CeOs2B2 [Fddd], no spin / r²SCAN / E<sub>form</sub> -0.5 eV atom⁻¹
NiAs-type chromium antimonide / PBE / E<sub>form</sub> 0.1 eV atom⁻¹; vs measured: formation enthalpy = -5.999 kJ/mol, or -0.03109 eV/atom (powder, 298 K, high-temperature direct synthesis calorimetry)
RbBiF6 [Fm-3m] / r²SCAN / cell volume per atom 28 Å3/atom; vs measured: RbBiF6 (R-3): volume = 16.93 Å³/atom (diffraction)
Cl2 Fe2 O1 [#70] / r2SCAN+U / decomposition energy (negative if stable) 15 meV per atom